{"compound": "NaCuO₂", "space_group": "No. 62", "measured": "NaCuO2 (C2/m): volume = 11.45 Å³/atom (diffraction)", "method": "r2SCAN+U", "volume [Å³/atom]": 11}
{"compound": "MgPdF₆", "space_group": "No. 148", "method": "DFT (r2SCAN)", "energy of formation [eV/atom]": -2.4}
{"compound": "LiBiO2", "space_group": "P21/c", "method": "r2SCAN+rVV10", "density [g/cm³]": 7.13, "energy above competing phases [meV/atom]": 6, "cohesive energy [eV/atom]": 4.08}
{"compound": "Ca₂InGa₂Si₃O₁₂F", "space_group": "No. 11", "method": "DFT (r2SCAN)", "electrons' distance to the next band at their edge [eV]": 1.65, "holes' least distance to the next band, among the states near their edge [eV]": 0.02, "hole mass in the lightest direction [mₑ]": 1.70, "hole mass in the heaviest direction [mₑ]": 26.45, "distance from the holes' edge to the other spin's [eV]": 0.00, "holes' distance to the next band at their edge [eV]": 0.20}
{"compound": "(110) Ba₄Ta₆O₁₉ surface", "space_group": "No. 197", "method": "DFT (r2SCAN)", "surface energy [J/m2]": 1.0}
{"compound": "AuInGeTe4", "space_group": "I-4", "method": "DFT (r2SCAN)", "net moment [μB/atom]": 0.0}
{"compound": "AuTa₃O₈", "space_group": "No. 72", "method": "DFT (r2SCAN)", "bulk modulus [GPa]": 244}
{"compound": "(112̄2) Sc₂Hf₃BP₃ surface", "space_group": "No. 193", "method": "DFT-PBEsol", "surface energy [J/m2]": 1.8}
{"compound": "BiCuSe₂", "space_group": "No. 62", "system": "temperature: 300", "method": "derived from AMSET without the carriers' screening of phonons (r2SCAN's bands fitted to HSE06's, with spin-orbit coupling), and from the phonons' Boltzmann equation (r2SCAN+rVV10)", "peak figure of merit with electrons at 600 K for the lattice scaled from 300 K": 1.04}
{"compound": "(0001) GeSbTe surface", "space_group": "No. 164", "method": "r2SCAN+rVV10", "ionization energy [eV]": 4.5}
{"compound": "double perovskite La₂ZnTiO₆", "measured": "band gap = 3.9 eV (powder, diffuse reflectance)", "method": "hybrid DFT (HSE06)", "calculated least direct gap [eV]": 4.75, "calculated band gap with spin-orbit coupling [eV]": 4.74, "density [g/cm³]": 6.56, "energy above competing phases [meV/atom]": 25}
{"compound": "NaSn₂N₂", "space_group": "No. 166", "method": "the RPA on the rivals' mixture (on r2SCAN's orbitals)", "energy above the rivals' mixture by the RPA [meV per atom]": 82}
{"compound": "Bi₅Ir₂O₁₂", "space_group": "No. 12", "method": "DFT (r2SCAN)", "calculated band gap [eV]": 0.0}
{"compound": "dolomite-type BaTi(BO₃)₂", "space_group": "No. 148", "method": "DFT (r2SCAN)", "bulk modulus [GPa]": 106}
{"compound": "V3Co2SiO", "space_group": "Fd-3m", "method": "DFT (r2SCAN)", "volume [Å³/atom]": 11}
{"compound": "Y3AlO", "space_group": "Pm-3m", "method": "DFT (r2SCAN)", "volume [Å³/atom]": 21}
{"compound": "Mn₃BeSi₄", "space_group": "No. 123", "method": "DFT-PBEsol", "shear modulus [GPa]": 133, "Young's modulus [GPa]": 330}
{"compound": "Y₂Cu₂Ge₃", "space_group": "No. 63", "method": "DFT (r2SCAN)", "volume [Å³/atom]": 18}
{"compound": "Bi₄CuSnIr₇Se₁₁", "space_group": "No. 146", "method": "r2SCAN+rVV10", "bulk modulus [GPa]": 129}
{"compound": "Sm2NiTiO6", "space_group": "P21/c", "method": "r2SCAN+U", "remark": "4f levels left out", "calculated least direct gap [eV]": 1.81}
{"compound": "Ni₂RhIr₂", "space_group": "No. 12", "method": "DFT (r2SCAN)", "volume [Å³/atom]": 13}
{"compound": "Cu3Ta7O19", "space_group": "C2", "system": "temperature: 300", "method": "Boltzmann equation in the hybrid HSE06", "mean lattice thermal conductivity in HSE06 at 300 K [W/(m K)]": 2.84, "lattice thermal conductivity in its worst direction at 300 K by the Boltzmann equation in HSE06 [W/(m K)]": 2.59, "ratio of the best direction's lattice thermal conductivity to the worst's at 300 K by the Boltzmann equation in HSE06": 1.26, "mean width of the phonons, as a share of their frequency, in HSE06 at 300 K [%]": 2.9, "share of the lattice thermal conductivity that is tunnelling between modes at 300 K by the Boltzmann equation in HSE06 [%]": 29.60}
{"compound": "LiPtTe₂", "space_group": "No. 164", "method": "r2SCAN+rVV10", "redness a* less yellowness b*": -6.0}
{"compound": "L12 ScGa3", "space_group": "Pm-3m", "method": "DFT (r2SCAN)", "root-mean-square Fermi velocity [10⁵ m/s]": 8.78, "plasma frequency along a [eV]": 7.16, "plasma frequency along b [eV]": 7.16, "plasma frequency along c [eV]": 7.16}
{"compound": "TlLa₂VMo₂O₁₂", "space_group": "No. 2", "method": "DFT (r2SCAN)", "lattice thermal conductivity along a at 300 K by the Boltzmann equation in r2SCAN [W/(m K)]": 0.93, "lattice thermal conductivity along b at 300 K by the Boltzmann equation in r2SCAN [W/(m K)]": 0.88, "lattice thermal conductivity along c at 300 K by the Boltzmann equation in r2SCAN [W/(m K)]": 0.63, "free path beyond which half of the heat is carried at 300 K by the Boltzmann equation in r2SCAN [nm]": 1.4, "mean lattice thermal conductivity with one isotope of each element at 300 K by the Boltzmann equation in r2SCAN [W/(m K)]": 0.79, "share of the heat-carrying phonons' scattering that is by four-phonon collisions at 300 K by the Boltzmann equation in r2SCAN [%]": 25.1}
{"compound": "Ba₂TiNbO₆", "space_group": "No. 225", "method": "G0W0@r2SCAN", "narrowing of the bands at the Fermi level by G0W0 from r2SCAN [%]": 6, "occupied bandwidth by G0W0 from r2SCAN [eV]": 0.53, "quasiparticle weight Z at the Fermi level by G0W0 from r2SCAN": 0.60}
{"compound": "MgZn₂O₃", "space_group": "No. 156", "method": "DFT (r2SCAN)", "volume [Å³/atom]": 12}
{"compound": "K(BF4)Xe2", "space_group": "I-4", "method": "r2SCAN+rVV10", "volume [Å³/atom]": 29}
{"compound": "(201̄) SbTeI surface", "space_group": "No. 12", "method": "r2SCAN+D4", "ionization energy [eV]": 5.7}
{"compound": "Ca₂Y₂TeSe₃", "space_group": "No. 139", "method": "DFT (r2SCAN)", "volume [Å³/atom]": 26}
{"compound": "double perovskite Ba₂MnWO₆", "space_group": "No. 225", "method": "r2SCAN+U", "free path beyond which half of the heat is carried at 300 K by the Boltzmann equation in r2SCAN+U [nm]": 11.9, "share of the heat-carrying phonons' scattering that is by four-phonon collisions at 300 K by the Boltzmann equation in r2SCAN+U [%]": 13.8}
{"compound": "LiCaTiWO6", "space_group": "R3", "method": "r2SCAN+rVV10", "density [g/cm³]": 5.68, "energy above competing phases [meV/atom]": 81, "cohesive energy [eV/atom]": 6.30, "states at Fermi level [per eV per atom]": 0.23}